Computed values

PBE run on SrCaNi₅Zn₅ (space group Cmm2, No. 35) finished: ΔEf = -0.24 eV atom⁻¹
PBEsol run on ferruccite (NaBF₄) (space group Cmcm, No. 63) finished: a-axis lattice constant = 6.829 Å, b lattice parameter = 6.170 Å, lattice constant c = 6.835 Å, mass per unit volume = 2.532 g/cm³, average nearest-neighbor distance ⟨dNN⟩ = 1.559 Å [measured: a = 6.842, b = 6.272, c = 6.795 Å (293 K, synchrotron powder XRD, on the paper's own axes), density = 2.507 g/cm³ (ferruccite, from unit cell, X-ray)]
PBEsol run on GeSiO4 (space group Cmmm), +3% biaxial strain in the (001) plane, other dimensions held finished: ε(0) = 16.2
WC run on Sc4AlN5 (space group R-3m), +1.2% biaxial strain in the (0001) plane (remark: doubtful: the gap is so narrow that the bands may be crossed or inverted) finished: theoretical band gap Eg = 0.06 eV
PBEsol run on HgS (space group P63mc), +2% uniaxial strain along [11-20] finished: E(ε) − E(0) = 1.421 meV per atom, uniaxial stress σ (positive in tension) = 0.939 GPa
LDA run on LiMnNbO₄ (space group P4₃22, No. 95) (remark: not the ground state; doubtful: it includes the strain energy of another functional's geometry) finished: ΔEf = -2.44 eV atom⁻¹
PBE+D3(BJ) run on WS₃ (space group P4̄2₁m, No. 113) finished: volume per atom = 29.9 Å³ per atom
PBE run on wurtzite InSb (space group P6₃mc, No. 186) finished: volume per atom = 36.5 Å³ per atom [measured: InSb (F-43m): volume = 33.98 Å³/atom (diffraction)]
r2SCAN+D3(BJ) run on PtPdTe₂S₂ (space group Pm, No. 6), biaxial ε∥ = +1.6%, (001) plane finished: maximum distance from S to its first-shell neighbors = 2.551 Å, out-of-plane strain normal to (001) = -5.923 %
PBEsol run on CsMnP (space group P4/nmm, No. 129), ferromagnetic (100) planes stacked antiferromagnetically finished: mass per unit volume = 3.863 g/cm³, average nearest-neighbor distance ⟨dNN⟩ = 2.696 Å
MACE-MPA-0 (machine-learned potential) run on Sn3SiO8 (space group R-3) (remark: without LO-TO splitting) finished: highest-frequency Γ mode without LO–TO splitting = 708 1/cm
PET-MAD-S 1.6 (machine-learned potential) run on InGaAlP₃ (space group P3m1, No. 156) (remark: without LO-TO splitting) finished: highest-frequency Γ mode without LO–TO splitting = 433 1/cm
PBEsol run on FeSi-type OsSi (space group P213) (remark: without LO-TO splitting) finished: highest-frequency Γ mode without LO–TO splitting = 478 1/cm
PET-OMat-S+D3(BJ) (machine-learned potential) run on Cs₃La₃Si₂Cl₄ (space group Cc, No. 9) (remark: without LO-TO splitting) finished: highest-frequency Γ mode without LO–TO splitting = 304 1/cm
rev-vdW-DF2 run on ordered W₀.₅Mo₀.₅AsI (space group P6̄m2, No. 187) finished: electronic density of states near the Fermi level (within about 0.2 eV) = 0.841 states/eV per atom
PBEsol run on GaNbO4 (space group Cmmm), +1.5% biaxial strain in the (001) plane, other dimensions held finished: theoretical band gap Eg = 1.51 eV
PBEsol run on BaNbMnBi2 (space group I-4m2) finished: mass per unit volume = 8.647 g/cm³, average nearest-neighbor distance ⟨dNN⟩ = 2.961 Å, a-axis lattice constant = 4.189 Å, lattice constant c = 15.39 Å, average Bi-site bond length (4 nearest neighbors) = 2.811 Å
HSE06 run on As₂SeS₂, sheet, in-plane strain: -1%, biaxial finished: theoretical minimum vertical band gap = 3.148 eV
MACE-MPA-0 (machine-learned potential) run on BiIn3O6 (space group R3), +2% biaxial strain in the (0001) plane, other dimensions held finished: E(ε) − E(0) = 11.68 meV per atom, average in-plane stress (σxx + σyy)/2 (tensile > 0) = 6.353 GPa
PBE run on GeSi₂N₄ (space group Pm, No. 6), biaxial ε∥ = +2%, (001) plane finished: theoretical band gap Eg = 3.16 eV
PBEsol run on ordered Mg₀.₅Cd₀.₅Te₀.₇₅Se₀.₂₅ (space group C2, No. 5) finished: theoretical band gap Eg = 1.37 eV
SevenNet-0 (machine-learned potential) run on ordered Ti₀.₅Hf₀.₅C (space group R3m, No. 160) finished: lowest optical phonon frequency at Γ (imaginary shown as negative) = 104.5 1/cm
PBEsol run on NaNiO₂ (space group P2₁/c, No. 14), biaxial ε∥ = +3%, (001) plane finished: volume per atom = 10.1 Å³ per atom [measured: unstrained NaNiO2 (C2/m): volume = 9.98 Å³/atom (diffraction)]
LAK run on HfN (space group P6₃/mmc, No. 194), at 15 GPa finished: electronic density of states near the Fermi level (within about 0.2 eV) = 0.236 states/eV per atom
LAK run on Zr₂AlC MAX phase, +1% axial strain in the [0001] direction finished: electronic density of states near the Fermi level (within about 0.2 eV) = 0.303 states/eV per atom
SCAN run on ordered Mg₀.₅Zn₀.₅O (space group R3m, No. 160) finished: theoretical band gap Eg = 2.06 eV [measured: Mg0.5Zn0.5O (alloy): band gap = 4.5 eV (film)]
PBEsol run on ZrPdSi₂ (space group Pmc2₁, No. 26), using the TiPdSi₂ cell parameters finished: electronic density of states near the Fermi level (within about 0.2 eV) = 0.348 states/eV per atom
PBEsol run on ZrTe₂, sheet finished: electronic density of states near the Fermi level (within about 0.2 eV) = 0.328 states/eV per atom, average in-plane Young's modulus of the sheet = 40.16 N/m
HSE06@PBE run on In3GaSe3S (space group P3m1), +0.8% biaxial strain in the (0001) plane finished: theoretical minimum vertical band gap = 0.874 eV
PBE run on InSc₅N₆ (space group R32, No. 155) finished: volume per atom = 13.8 Å³ per atom
PBEsol run on Cu2CdSnO4 (space group C2/m), +2% biaxial strain in the (001) plane finished: E(ε) − E(0) = 7.118 meV per atom, average in-plane stress (σxx + σyy)/2 (tensile > 0) = 4.337 GPa
LDA run on In₂Ga₃AuAs₆ (space group P3m1, No. 156) finished: volume per atom = 24.1 Å³ per atom